Task: estimate the PBE result for HfSiO$_{4}$ in I4$_{1}$md.
Answer: volume 10.3 Å³/atom
When HfSiO4 (I41/amd) is measured, the volume is 10.73 Å³/atom (diffraction).

Task: estimate the PBE result for ScAlN2 in P4/mmm (+1% biaxial strain in the (110) plane) (remark: without LO-TO splitting).
Answer: highest zone-center phonon frequency 596 cm-1

Q: What does rVV10 give for a sheet of GeSb$_{2}$Se$_{2}$Te$_{2}$ (uniaxial strain ε$_{yy}$ = +1%, y in-plane and ⊥ shortest lattice vector)?
A: The mean distance to the nearest neighbour is 2.906 Å, the height between the outermost atoms is 10.99 Å, the shortest distance from Te to its first shell of neighbours is 3.015 Å, the longest distance from Te to its first shell of neighbours is 3.215 Å and the transverse strain in the plane is -0.293 %.

Task: estimate the SevenNet-l3i5 (machine-learned potential) result for CrVO$_{4}$ in Cmmm (-2% axial strain in the [001] direction).
Answer: volume 10.2 Å³/atom
As measured, unstrained CrVO4 (Cmcm) has a volume of 11.38 Å³/atom (diffraction).

Task: estimate the vdW-DF-C09 result for α-PbO2-type TiO$_{2}$.
Answer: volume 10.2 Å³/atom
Experiment gives TiO2 (P42/mnm) a volume of 10.38 Å³/atom (diffraction).

Task: estimate the PBE+U result for Rb$_{2}$LiFe$_{3}$F$_{12}$ in C2/m.
Answer: formation energy -2.85 eV/atom

Task: estimate the PBE result for WRe in Pm-3m (at 16 GPa).
Answer: volume 14.9 Å³/atom

Task: estimate the PBEsol result for fluorite HfO$_{2}$.
Answer: hole mass (harmonic mean over directions) 0.706 m_e

Q: What does PBE give for InGaSc$_{2}$N$_{4}$ in R3m?
A: The calculated smallest direct gap is 1.220 eV.

Task: estimate the r²SCAN result for AlTaO$_{4}$ in Cmc2$_{1}$ (remark: doubtful: the result may have an error that comes from the set-up or the analysis).
Answer: mean distance from the Al site to its 9 nearest neighbours 2.403 Å

Task: estimate the WC result for a sheet of SnI$_{2}$ (at the lattice parameters of GeI$_{2}$).
Answer: mean electron effective mass 0.25 m_e

Task: estimate the LDA result for WMoS$_{2}$Se$_{2}$ in P-6m2 (remark: doubtful).
Answer: mean electronic relative permittivity 13.23 and long-wavelength refractive index (mean over directions) 3.637